Simulation summary

Formula, Space group, System, Functional, Result, measured
(110)-oriented L12 Ga3Sc surface, "Pm-3m, cubic", "outermost layer a half layer of Ga, subsurface ScGa", r2SCAN, "Ga surface-atom displacement along the outward normal, referenced to the slab center -0.15 Å", -
CrOBr, "Pmmn, orthorhombic", -, HSE06, calculated monolayer bandgap Eg 2.98 eV, -
CoAl4B2O10, P21/c, -, r2SCAN+U, enthalpy of formation -2.95 eV/atom, -
Al8SbAs7, "F-43m, cubic", "arsenic-on-aluminum antisite, Wyckoff position 16e at (0.13, 0.13, 0.13)", HSE06, double donor level (2+/1+) above Ev 0.55 eV; double donor level (2+/1+) below Ec 1.14 eV; donor level (1+/0) above Ev 0.94 eV; donor level (1+/0) below Ec 0.76 eV, -
(100)-oriented AgTi4P6O24 surface, "P-1, triclinic", "outermost layer AgO (out of AgO2), subsurface O, from the bulk band edges", HSE06, ionization potential 8.66 eV, -
BaFe2As2, I4/mmm, "(101) surface, ending in half a plane of Ba over Fe", r2SCAN, vacuum work function 2.56 eV, "BaFe2As2 (122-type iron arsenide, I4/mmm): work function = 1.8 eV ((001) face, photoemission spectroscopy)"
BiRu2O6, P-31m, "(10-12) surface, ending in O over Ru, from the bulk band edges", HSE06, ionization potential 6.37 eV, -
K2Na(NH2)3, P42/m, "(100) surface, ending in Na over 2 H (out of NaNH2), 2 H, 3 N, 2 H and 4 K, from the bulk band edges", HSE06, ionization potential 4.88 eV, -